Computed values

With r²SCAN, we obtain for Pt2Ta (space group Cmcm) a λe-ph of 0.413 and a 300 K electron mean free path of 8.037 nm.

With PET-OMat-S (machine-learned potential), we obtain for Mn2B2Si (space group Cmmm) (biaxial ε∥ = -1.6%, (001) plane) (remark: doubtful: it relaxed to a cell whose proportions differ from the given one's by over 8%; without LO-TO splitting) an ω_max(Γ) of 889 cm-1.

Calculations on Cu2Al3 (space group P-3m1) (+2.4% shear strain between [11-20] and [0001]) with GGA-PBEsol yield a N(E) within ~0.2 eV of EF of 0.254 states/eV per atom, a ΔE vs. the undeformed cell of 1.504 meV per atom and a τ of 1.275 GPa.

With HSE, we obtain for RuTa (space group P4/nmm) (using the VRu cell parameters) a N(E) within ~0.2 eV of EF of 0.433 states/eV per atom and a ⟨vF⟩ of 6.415 10⁵ m/s.

Calculations on AlCaSiO4F (space group C2/c) with DD-RSH-CAM+SOC yield a theoretical VBM–CBM gap of 9.8 eV.

With GGA-PBEsol, we obtain for Ga3CuAgLa (space group P-6m2) an electron-phonon resistivity at 300 K of 20 μΩ cm.

Calculations on HgNaCs2F6 (space group Fm-3m) (under an applied pressure of 4 GPa) with r²SCAN yield a lowest Γ-point phonon frequency excluding acoustic modes (imaginary reported as negative) of 76.12 cm-1.

With PET-OMAD-S (machine-learned potential), we obtain for MgSrSi (space group Pnma) a mean atomic volume of 25 Å³/atom.

With HISS, we obtain for 3R-TaSe2 (space group R3m) (at 6 GPa) a N(E) within ~0.2 eV of EF of 0.585 states/eV per atom and a ⟨vF⟩ of 3.661 10⁵ m/s.

With DD-r2SCANH, we obtain for SrBa2H3O3Br3 (space group R3) (-1% uniaxial strain parallel to [11-20]) a theoretical smallest valence-to-conduction band gap at the same k-point of 7.152 eV.

Calculations on BiCdCsCl6 (space group P312) with EV93 (remark: doubtful) yield a CBM effective mass of 1.47 m_e.

With MACE-MPA-0 (machine-learned potential), we obtain for BiAuCaSr (space group F-43m) a lowest Γ-point phonon frequency excluding acoustic modes (imaginary reported as negative) of 48.50 cm-1.

Calculations on AgSrSb (space group P-6m2) with MACE-MPA-0 (machine-learned potential) yield a mean atomic volume of 30 Å³/atom. In the lab, AgSrSb (P63/mmc) shows a volume of 27.93 Å³/atom (diffraction).

With GGA-PBEsol, we obtain for SrCaSb2O4Cl2 (space group Amm2) a static εr of 15.

With GGA-PBEsol, we obtain for Cu2ZnSiS4 (space group Pc) (+2% uniaxial strain along [100], other dimensions held) (remark: without LO-TO splitting) an ω_max(Γ) of 491 cm-1.

With MACE-MPA-0 (machine-learned potential), we obtain for AgRbO2 (space group Cmcm) a heat of formation of -0.8 eV atom⁻¹.

Calculations on Ga3AlSbN3 (space group Pm) with MACE-MPA-0 (machine-learned potential) yield a heat of formation of -0.3 eV atom⁻¹.

With PET-OMat-S (machine-learned potential), we obtain for CdHgZn4S6 (space group P3m1) a mean atomic volume of 22 Å³/atom.

Calculations on TiNbMoN3 (space group Cm) with BLYP (remark: doubtful: it includes the strain energy of another functional's geometry) yield a heat of formation of -0.9 eV atom⁻¹.

Calculations on A15 vanadium-gallium (biaxial ε∥ = -1.5%, (001) plane) with PET-MAD-S 1.6 (machine-learned potential) yield a ΔE vs. the undeformed cell of 1.940 meV per atom and an average in-plane stress (tensile positive) of -1.772 GPa.

With GGA-PBEsol, we obtain for molybdenum dinitride (space group P63/mmc) (+1.6% uniaxial strain parallel to [1-100]) a ΔE vs. the undeformed cell of 3.173 meV per atom and a uniaxial stress σ (positive in tension) of 7.241 GPa.

With PET-OMat-S (machine-learned potential), we obtain for Cu3AuCa2 (space group Cm) (remark: without LO-TO splitting) an ω_max(Γ) of 200 cm-1.

Calculations on Cd6MgSe5Te2 (space group R3m) with r²SCAN yield a density ρ of 5.278 g/cc, an average distance from each atom to its closest neighbor of 2.671 Å, an a-axis lattice constant of 4.412 Å, a unit cell dimension c of 75.51 Å and an average Cd-site bond length (4 nearest neighbors) of 2.702 Å.

Calculations on NiPdO2 (space group R-3m) (biaxial ε∥ = +1%, (0001) plane) with r²SCAN (remark: without LO-TO splitting) yield an ω_max(Γ) of 628 cm-1.

Calculations on Ir6MoV (space group Fm-3m) with r²SCAN yield a mean atomic volume of 14 Å³/atom.

Calculations on GeClBr (space group C2/m) with LDA yield a mean atomic volume of 26 Å³/atom.

With PET-OMAD-S (machine-learned potential), we obtain for ZnAg2SiS2Te2 (space group Fmm2) a mean atomic volume of 24 Å³/atom.

With PET-OMat-S (machine-learned potential), we obtain for SnCo2Fe8Si (space group I4/mmm) a B0 of 154 GPa.

With GGA-PBEsol, we obtain for Sn4Ga2Co2SrBa (space group Amm2) a theoretical VBM–CBM gap of 0.0 eV.

With HISS, we obtain for SnGaAlMgAs4 (space group I-4) a theoretical VBM–CBM gap of 2.0 eV.

With HSE, we obtain for W2Ta (space group Cmmm) (remark: doubtful: it includes the strain energy of another functional's geometry) a heat of formation of -0.1 eV atom⁻¹.

Calculations on BaZn (space group Cmcm) with r²SCAN yield a λe-ph of 0.783 and a 300 K electron mean free path of 2.930 nm.